First-principles data

Calculations on lead copper oxide (PbCu2O3) (space group Cmmm) with HSE06 hybrid DFT yield a calculated band-gap energy of 0.0 eV.
With vdW-DF2, we obtain for V4Zr4SiGe3 (space group Pm) (remark: doubtful: it includes the strain energy of another functional's geometry) a heat of formation of -0.4 eV per atom.
Calculations on RuP (space group Pnma) with r2SCAN meta-GGA yield a heat of formation of -0.6 eV per atom.
With DFT-LDA, we obtain for Nb3CrAl2B2 (space group P3m1) (on the lattice of Nb3CrAl2C2) a density of states within about 0.2 eV of the Fermi energy of 0.442 states/eV per atom.
Calculations on MoSeTe (space group Cm) (-1% biaxial strain in the (100) plane) with rev-vdW-DF2 (remark: doubtful) yield a hole effective mass (harmonic mean over directions) of 1.854 mₑ.
Calculations on MnBr2Cl (space group Ama2) with HSE06 hybrid DFT yield a magnetic moment of 1.0 Bohr magnetons per atom.
With r2SCAN meta-GGA, we obtain for the Ca-Mg-Al-Ga compound CaMg5AlGa (space group C2/c) a density of states within about 0.4 eV of the Fermi energy of 0.356 states/eV per atom.
Calculations on the Mn-Zn compound MnZn12 (space group Im-3) with GGA-PBEsol yield an optical reflectivity at a wavelength of 589 nm of 77.04 %, a refractive index n (λ = 589 nm) of 2.836, an imaginary part of the refractive index at 589 nm of 5.891, a refractive index n (λ = 193 nm) of 0.389 and an imaginary part of the refractive index at 193 nm of 1.752.
Calculations on alpha-N (space group Pa-3) with rev-vdW-DF2 (remark: doubtful: the pseudopotential, basis or grid may have caused an error) yield a calculated Eg (direct) of 7.133 eV. Experiment gives N2 (Pa-3) an optical gap of 8.5 eV (film, 6 K, VUV absorption).
Calculations on TiZnCu2S2Se2 (space group Aem2) with optPBE-vdW yield a density of states within about 0.4 eV of the Fermi energy of 0.470 states/eV per atom.
Calculations on a 2D form of niobium sulfide (NbS2) (+1% uniaxial strain in its plane, at right angles to a shortest lattice vector) with MS2 yield a density of states within about 0.2 eV of the Fermi energy of 0.636 states/eV per atom.
With rSCAN, we obtain for Pt2Si (space group I4/mmm) (+2% uniaxial strain along [110], other dimensions held) a density of states within about 0.2 eV of the Fermi energy of 0.265 states/eV per atom and an average Fermi velocity of 10.16 10⁵ m/s.